DFT results

When GeBiTe3 (R-3) (+4.5% uniaxial strain along [1-100], other dimensions held) is calculated with rVV10, the calculated band gap is 0.00 eV. We ran r²SCAN on tetragonal CdZn₃Te₄ (P4̄m2) ((001) biaxial strain, ε = -1.6%) and found that its static permittivity is 10.5. We ran r²SCAN on D03 Fe₃Ge ((110) biaxial strain, ε = +2%) and found that its net moment is 1.84 μB per atom. In the lab, unstrained Fe3Ge (Fm-3m) shows a saturation moment per atom of 1.323 μB (saturation magnetisation). When hexagonal La₂GaSi₂Ge (P6̄m2) (using the La₂GaAl₂Ge cell parameters) is calculated with GGA-PBEsol, the density of states within about 0.2 eV of the Fermi level is 0.609 states/eV per atom, the Drude plasma energy (mean over directions) is 4.269 eV, the Drude plasma energy (in the basal plane) is 4.625 eV, the Drude plasma energy (along c) is 3.449 eV, the resistivity times mean free path, ρλ (mean over directions) is 14.82 10⁻¹⁶ Ω m² and the resistivity times mean free path, ρλ (in the basal plane) is 13.23 10⁻¹⁶ Ω m².